compound & space group & case & experiment & functional & result \\
\hline
Ga$_2$SeS & R3m & - & - & HSE06@PBE & theoretical smallest direct gap 1.876 eV \\
beta-GaS & P63/mmc & sheet, 1 layer & GaS (P63/mmc): ionisation energy = 6.5 eV (ultraviolet photoemission in ultrahigh vacuum) & optB86b-vdW & IP 6.44 eV \\